Calculated properties

PBEsol predicts that Ta2O5 (tantalum oxide) [Pmmn, No. 59] (+2.25% axial strain along [010] at fixed cross-section) has a computed band gap of 2.14 eV. Experiment gives Ta2O5 (phase not stated) a band gap of 4.0 eV (n-type).

PBE predicts that the Al-Sn compound AlSn [P63/mmc, No. 194] has a lowest Γ-point phonon frequency excluding acoustic modes (imaginary reported as negative) of 86.91 1/cm.

PET-OMat-S (machine-learned potential) gives the Ba-Mn-Pb compound BaMnPb2 [I4/mmm, No. 139] (remark: without LO-TO splitting) a highest phonon wavenumber at q = 0 (without LO–TO splitting) of 171 1/cm.

BLYP predicts that Bi2RuAlO6 [P4/mmm] has a density of states N(E) averaged over approximately E_F ± 0.2 eV of 0.327 states/eV per atom, a spin polarization near E_F of -21.20 % and a largest single-site spin moment (m_max) of 0.582 μ_B.

PBE predicts that Y2Au2MgSn [P3m1] has a mass per unit volume of 8.268 g cm⁻³, a mean nearest-neighbor separation of 2.868 Å, a lattice parameter along the a axis of 4.662 Å, a c-axis length of 7.625 Å and an average first-shell bond length around the Au site of 3.052 Å.

PBEsol gives Ni [Im-3m] a density of states N(E) averaged over approximately E_F ± 0.2 eV of 1.685 states/eV per atom, an average electron speed at the Fermi level of 2.662 10⁵ m/s, a spin polarization near E_F of -58.14 % and a largest single-site spin moment (m_max) of 0.522 μ_B. As measured, Ni (Fm-3m) has an ordered moment of 0.6 μB (for Ni, reduced to saturation at 0 K).

r2SCAN predicts that the Y-Fe compound YFe3 [R-3m, No. 166] ((0001)-plane biaxial strain: -2.4%) has a density of states N(E) averaged over approximately E_F ± 0.4 eV of 0.772 states/eV per atom, a spin polarization near E_F of -58.48 %, a largest single-site spin moment (m_max) of 2.605 μ_B, a strain energy of 13.28 meV atom⁻¹ and a half-trace of the in-plane stress tensor (compression negative) of -5.032 GPa. Experimentally, unstrained YFe3 (R-3m) has an ordered moment of 1.77 μB (polycrystal, for Fe, 2 K, mean over Fe sites).

PBE gives LiFeO2 [R3m] (remark: not the ground state; doubtful) a magnetic moment of 1.22 μB per atom.

PBEsol predicts that CsAlSiO4 [Pna21] (+2.4% shear strain between [010] and [001]) has a strain energy of 1.302 meV atom⁻¹ and a tangential stress of 1.070 GPa.

PBEsol gives a two-dimensional crystal of ZrSeTe (in-plane ε_xx = ε_yy = +1%) (remark: doubtful) a density of states N(E) averaged over approximately E_F ± 0.2 eV of 0.188 states/eV per atom.

r2SCAN gives KHgI3 [Pm-3m] a volume of 42.8 Å3/atom. In experiments on KHgI3 (Pna21), the volume is 46.80 Å³/atom (diffraction).

PET-OMAD-S+D3(BJ) (machine-learned potential) predicts that SrHfSb2Te2 [P4mm, No. 99] (biaxially strained by -2.25% in the (100) plane, cell otherwise fixed) has a strain energy of 11.29 meV atom⁻¹ and a half-trace of the in-plane stress tensor (compression negative) of -3.285 GPa.

PBEsol gives MnPd [C2/m] (at 12 GPa) a lattice parameter along the a axis of 4.485 Å, a unit-cell parameter b of 2.803 Å, a c-axis length of 4.378 Å, a mass per unit volume of 10.23 g cm⁻³, a mean nearest-neighbor separation of 2.599 Å and a shortest center-to-vertex distance in the Pd coordination polyhedron of 2.599 Å.

revPBE gives a sheet of TaTe2 (remark: without LO-TO splitting) a highest phonon wavenumber at q = 0 (without LO–TO splitting) of 212 1/cm.

PBE predicts that ordered Ga0.2Sc0.8N [R3m, No. 160] has a computed minimum direct energy gap of 2.404 eV.

PBE gives CoCu [Pm-3m] a magnetic moment of 0.75 μB per atom.

GFN1-xTB (tight binding) predicts that β-Si3N4 (biaxially strained by +2.25% in the (11-20) plane, cell otherwise fixed) has a harmonic average of the effective mass of holes over crystal directions of 1.726 m₀, a strain energy of 15.81 meV atom⁻¹ and a half-trace of the in-plane stress tensor (compression negative) of 9.473 GPa.

MACE-MPA-0 (machine-learned potential) predicts that Sc5PtSb3 (scandium platinum antimonide) [P63/mcm, No. 193] has a lowest Γ-point phonon frequency excluding acoustic modes (imaginary reported as negative) of 40.88 1/cm.

LDA predicts that TiGe (titanium germanide) [Fm-3m, No. 225] has an elastic constant C44 of 9.12 GPa and a Poisson's ratio from the Hill-averaged bulk and shear moduli of 0.374.

LDA predicts that a two-dimensional crystal of CrTe2 (chromium telluride) has a magnetic moment of 0.77 μB per atom.

r2SCAN predicts that Sr2HfTiO6 [P4/mmm] (-0.5% uniaxial strain along [100]) has an average electron effective mass of 0.69 m₀.

rev-vdW-DF2 predicts that CuSb4AlTe8 [C2/m] (-2% uniaxial strain along [010]) has a maximum distance from Sb to its first-shell neighbors of 3.320 Å and an average transverse strain of 0.642 %.

PBE predicts that FeB (iron boride) [Pnma, No. 62] has a magnetic moment of 0.60 μB per atom. As measured, it has a net moment of 0.55 μB/atom (from magnetic isotherms, on a polycrystal).

PET-MAD-S 1.6 (machine-learned potential) predicts that CdSe [P63/mmc] has an E_f of -0.68 eV atom⁻¹. As measured, CdSe (hexagonal, P63mc) has a formation enthalpy of -144.8 kJ/mol (298 K).